First-principles data

Calculations on the (110) surface of Y2PdGa (space group Fm-3m) (9.9 Å film) with DFT-LDA yield a surface energy of 1.09 J/m². Calculations on FeRh2Sn (space group I4/mmm) with r²SCAN yield a lattice constant a of 4.133 Å and a lattice constant c of 6.991 Å. As measured, FeRh2Sn (I4/mmm) has a = 4.15, c = 6.91 Å.